Simulation summary

According to WC, O4PdSe [C2/c] (remark: doubtful: it includes the strain energy of another functional's geometry) has a formation enthalpy of -0.20 eV per atom.

At the AM05 level, CaSiF6 [Fm-3m] shows an average volume per atom of 15.4 Å³/atom.

At the PBEsol level, GaHf4In [C2/m] (using the Ti4InGa cell parameters) shows a D(E) averaged from about 0.2 eV below to about 0.2 eV above E_F of 0.539 states/eV per atom.

According to SevenNet-0 (machine-learned potential), NaAuICl [R3m] (remark: without LO-TO splitting) has a highest phonon wavenumber at q = 0 (without LO–TO splitting) of 303 cm^-1.

According to HSE06, AuBr2Cs [C2/m] has a calculated band gap of 4.49 eV.

At the PBEsol level, Al2GeMgN4 [I-4] (remark: doubtful) shows a hole effective mass (harmonic mean over directions) of 1.547 m_e.

At the rVV10 level, BrClTa [P3m1] (remark: doubtful: the cells may be in different spin or electronic states, so their differences needn't come from the stated change; without LO-TO splitting) shows a highest phonon wavenumber at q = 0 (without LO–TO splitting) of 265 cm^-1.

At the MACE-MPA-0 (machine-learned potential) level, AlC2TaTi2 [P3m1] (remark: without LO-TO splitting) shows a highest phonon wavenumber at q = 0 (without LO–TO splitting) of 660 cm^-1.

At the r2SCAN level, AlAs3In4Sb2 [R3m] (-0.75% (0001) biaxial strain) shows an average volume per atom of 29.6 Å³/atom.

According to PBEsol, Al2LiY3 [P4/mmm] has a minimum optical phonon frequency ω_min at the Γ point (imaginary modes negative) of 83.42 cm^-1.

At the PBEsol level, MoSe6W [P4/n] (remark: doubtful: it relaxed to a cell whose proportions differ from the given one's by over 8%; without LO-TO splitting) shows a highest phonon wavenumber at q = 0 (without LO–TO splitting) of 374 cm^-1.

According to mBEEF, CdPbS4Sr2 [P2/m] (remark: doubtful) has a hole effective mass (harmonic mean over directions) of 0.625 m_e.

At the r2SCANh level, CsF6Os [R-3] shows a total magnetic moment per atom of 0.38 Bohr magnetons per atom.

At the r2SCAN level, AlCaO6SrTa [F-43m] (remark: doubtful: two programs disagree under PBEsol) shows a static dielectric constant of 59.6.

According to HSEsol, HgMg4STe4 [R3m] has an electron effective mass of 0.14 m_e.

At the r2SCAN+D3(BJ) level, Te2Ti [Cm] shows an average volume per atom of 27.6 Å³/atom. Measurements on Te2Ti (P-3m1) find a volume of 26.76 Å³/atom (diffraction).

At the PBEsol level, Mn4NiPt3 [P4/mmm] shows a calculated band gap of 0.00 eV.

According to PET-OMAD-S (machine-learned potential), SiTaZr [I4/mmm] has an incompressibility of 150 GPa.

At the HISS+SOC level, AlAsGa3N3 [P3m1] ([1-100]–[11-20] shear strain: +3.6%) (remark: doubtful) shows an E(ε) − E(0) of 4.765 meV/atom.

According to r2SCAN, YLu5WO12 [P1] (remark: doubtful) has a hole effective mass (harmonic mean over directions) of 2.198 m_e.

At the r2SCAN level, NaPS2 [Cc] shows an average volume per atom of 23.0 Å³/atom.

According to r2SCAN, AsBrZn2 [I-42d] has a static dielectric constant of 13.6.

According to LDA, Pb4SSe2Te [P4/mmm] (+1% biaxial strain in the (001) plane, other dimensions held) has a minimum optical phonon frequency ω_min at the Γ point (imaginary modes negative) of -63.84 cm^-1.

At the r2SCAN level, C3Nb2W2 [R3m] shows a formation enthalpy of -0.31 eV per atom.